First-principles data

tetragonal rutile SnO2, uniaxially strained by +2.4% along [001] / QSGW / calculated VBM–CBM gap 3.70 eV [experimental value: unstrained SnO2 (rutile, P42/mnm): band gap 3.5 eV]
Zn4Se3Te (#156) / PBEsol+D3(BJ) / calculated VBM–CBM gap 0.43 eV
Mg4ZnS5 (#119) / PBE0 / calculated VBM–CBM gap 4.83 eV
MnPtCu2 (#139) / HISS / calculated VBM–CBM gap 0.00 eV
Sb4Se3 (#166), uniaxially strained by -2% along [1-100] / HSE06+D3(BJ) / calculated VBM–CBM gap 0.00 eV
Li2NaTaS4 (P-42m), +3% biaxial strain in the (001) plane / GW (G0W0 from HSE06) / calculated VBM–CBM gap 6.01 eV
Ti2SiPTe2 (P-4m2) / DFT-LDA / calculated VBM–CBM gap 0.00 eV
CaSc2In3 (P2/m) / r2SCAN meta-GGA / calculated VBM–CBM gap 0.00 eV
Nb2W2TiC5 (#156) / PBEsol+DMFT / calculated VBM–CBM gap 0.00 eV
Y2AgSi (Fm-3m), on the lattice of La2AgSi / HSE12s / calculated VBM–CBM gap 0.00 eV
InAlSe3 (#155) / HSE06 hybrid DFT / calculated VBM–CBM gap 0.92 eV
15R-ZnS, +4.5% (0001) biaxial strain, out-of-plane dimension fixed / r2SCAN meta-GGA (remark: doubtful: a label or description may not fit the structure that was computed) / calculated VBM–CBM gap 2.31 eV [experimental value: unstrained ZnS (β, F-43m): band gap 3.54 eV (300 K)]
NbTaRuC (#187) / HSE06 hybrid DFT / calculated VBM–CBM gap 0.00 eV
Al3In3P4As2 (#156) / HSEsol / calculated VBM–CBM gap 1.49 eV
Sr2NF (#227) / PBEsol+D3(BJ) / calculated VBM–CBM gap 1.37 eV
cubic LaH2, +3% (110) biaxial strain / DFT-LDA / calculated VBM–CBM gap 0.00 eV [experimental value: unstrained LaH2 (Fm-3m): band gap 0 eV (metallic, no gap)]
CdO (#87), uniaxially strained by +2.4% along [100] / HSE06 hybrid DFT / calculated VBM–CBM gap 1.57 eV [experimental value: unstrained CdO (Fm-3m): optical gap 2.5 eV]
LaCoH6 (#166), -1.5% (0001) biaxial strain / PBE0 / calculated VBM–CBM gap 3.80 eV
AlInSi2S6 (#8), +2.4% axial strain along [100] at fixed cross-section / MVS / calculated VBM–CBM gap 1.63 eV
InGaZnO4 (#160), uniaxially strained by -4.5% along [11-20] / HSE06 hybrid DFT / calculated VBM–CBM gap 2.94 eV [experimental value: unstrained InGaZnO4 (R-3m): band gap 3.27 eV (powder, optical gap)]
ZrS2 (#12) / evGW0@PBEsol / calculated VBM–CBM gap 1.82 eV [experimental value: ZrS2 (P-3m1): band gap 1.82 eV]
I8BrCl3 (#1) / HSE06+D3(BJ) / calculated VBM–CBM gap 2.21 eV
TiTe3 (#11), pressurized to 2 GPa / r2SCAN+rVV10 / calculated VBM–CBM gap 0.00 eV
Ga3Al2N5 (#44) / GW (G0W0 from r2SCAN) / calculated VBM–CBM gap 3.97 eV [experimental value: Al0.4Ga0.6N (alloy, wurtzite, P63mc): band gap 4.22 eV (film, 295 K, optical transmission)]